Simulation summary

[PBEsol] orthorhombic ordered Hf0.5Zr0.5NbO4 (#25), at 7.5 GPa: volume = 10.3 Å³ per atom
[PBE+D3] trigonal Sb2SSe2 (#156), at 3 GPa: volume = 25.3 Å³ per atom
[PET-MAD-S 1.6 (machine-learned potential)] orthorhombic ordered Cd1.5Zn1.5CTe (#35): volume = 20.0 Å³ per atom
[PBE] Hf2NbTiO8 (P-42m), -1.6% uniaxial strain along [001]: volume = 10.7 Å³ per atom
[PBEsol] tetragonal Hf2AgCd (#99), +3% biaxial strain in the (001) plane: volume = 20.2 Å³ per atom
[EAM (force field)] rhombohedral Fe3PtNi3 (#160), -1.2% biaxial strain in the (0001) plane: volume = 11.5 Å³ per atom
[revTPSS] orthorhombic NbAl (#65): volume = 16.5 Å³ per atom
[PBEsol] trigonal LaEuO3 (#156): volume = 15.0 Å³ per atom
[Stillinger-Weber (force field)] Hg4TeSe3 (P-43m): volume = 29.5 Å³ per atom
[GFN1-xTB (tight binding)] Ga5P2As2Sb (R3m), -1.6% biaxial strain in the (10-10) plane: volume = 23.8 Å³ per atom
[MACE-MPA-0 (machine-learned potential)] Pb2InTaO6 (P4/mmm): volume = 14.3 Å³ per atom
[PBE] orthorhombic LiHO (#26): volume = 7.9 Å³ per atom [experiment: LiHO (P4/nmm): volume 9.08 Å³/atom (diffraction)]